formula & space group & system & functional & remark & volume [Å3/atom] & lab value \\
\hline
tetragonal AuPtPd2 & P4/mmm, tetragonal & - & PET-OMat-S (machine-learned potential) & - & 16.0 & - \\
Cd3PbSn2Se4Te2 & C2 & - & DFT-PBEsol & doubtful: it relaxed to a cell whose proportions differ from the given one's by over 8% & 26.2 & - \\
MgCd3SeTe3 & Pmm2 & +2% uniaxial strain along [010] & PET-MAD-S 1.6 (machine-learned potential) & - & 33.2 & - \\
rhombohedral thallium mononitrate & R3m, rhombohedral & - & DFT (r2SCAN) & doubtful: it relaxed to a cell whose proportions differ from the given one's by over 8% & 16.5 & TlNO3 (Pnma): volume 15.61 Å³/atom (300 K, diffraction) \\
NiAuTe & F-43m & - & DFT-PBEsol & - & 18.5 & - \\
hexagonal Hf5Sc & P-62m, hexagonal & - & LAK & - & 23.6 & - \\
ZrSnO4 & Cmmm & - & PET-OMAD-S (machine-learned potential) & - & 12.5 & - \\
Hf3TiRh4Bi4 & P-43m & - & AM05 & - & 20.8 & - \\
monoclinic GaY2P & C2/m, monoclinic & - & N12 & - & 22.9 & - \\
Heusler HfRu2Sn & Fm-3m & - & PET-OMAD-S (machine-learned potential) & - & 16.1 & - \\
tetragonal Zn2Cu2La & I4/mmm, tetragonal & (110) biaxial strain, ε = +1% & hybrid DFT (HSE06) & - & 18.9 & - \\
orthorhombic NbTiC2 & Pmm2, orthorhombic & - & r²SCAN+rVV10 & - & 11.2 & - \\
rhombohedral ordered In0.5Ga0.5As0.25P0.75 & R3m, rhombohedral & at p = 0.5 GPa & SevenNet-0 (machine-learned potential) & - & 24.1 & - \\
triclinic ZnMgGeSeS3 & P1, triclinic & - & DFT-PBEsol & - & 22.0 & - \\
trigonal Zr3Se4Te2 & P-3m1, trigonal & - & rVV10 & - & 27.9 & - \\
tetragonal beryllium monoxide & I4/m, tetragonal & - & DFT-PBEsol & - & 8.0 & BeO (P63mc): volume 6.90 Å³/atom (diffraction) \\
gamma′-gallium monoselenide & - & - & HSE06+D3 & - & 25.1 & GaSe (P63/mmc): volume 24.24 Å³/atom (diffraction) \\
rhombohedral NbYMg2O6 & R3, rhombohedral & - & r²SCAN+rVV10 & - & 11.5 & - \\
orthorhombic SnZnRbKTe4 & I222, orthorhombic & - & mBEEF & - & 36.7 & - \\
cubic calcium pyrotantalate & Fd-3m, cubic & uniaxially strained by -3% along [111] & MS0 & - & 12.8 & unstrained Ca2Ta2O7 (Fd-3m): volume 12.67 Å³/atom (diffraction) \\
monoclinic Sc2NO & C2/m, monoclinic & - & MACE-MPA-0 (machine-learned potential) & - & 11.3 & - \\
hexagonal SnCu3 & P63/mmc, hexagonal & - & PET-OMAD-S (machine-learned potential) & - & 13.8 & SnCu3 (Cmcm): volume 14.29 Å³/atom (293 K, diffraction) \\
orthorhombic WTi2Si6 & C222, orthorhombic & - & DFT (r2SCAN) & - & 13.7 & - \\
orthorhombic PdTiZr & Cmcm, orthorhombic & - & TM & - & 17.9 & - \\
GeSi5C2 & Pmm2 & +2.4% uniaxial strain along [100] & HISS & - & 14.8 & - \\
hexagonal ordered Ba0.5Ca0.5Te & P63/mmc, hexagonal & - & SCAN+rVV10 & - & 37.3 & - \\
orthorhombic Ni2MgP2 & Fmmm, orthorhombic & - & OFR2 & - & 13.0 & - \\
orthorhombic TiTaN2 & Cmc21, orthorhombic & - & DFT (LDA) & - & 9.9 & - \\
hexagonal rubidium dibromoiodate & P63/mmc, hexagonal & - & vdW-DF3-opt1 & - & 51.1 & - \\
Be4Te3O & P-43m & - & hybrid DFT (HSE06) & - & 17.4 & - \\
orthorhombic lanthanum lutetium oxide & Pnma, orthorhombic & (001) biaxial strain, ε = +2% & PET-MAD-S 1.6 (machine-learned potential) & - & 14.8 & - \\
pyrite-type TiO2 & Pa-3 & - & mBEEF & - & 9.6 & TiO2 (P42/mnm): volume 10.39 Å³/atom (diffraction) \\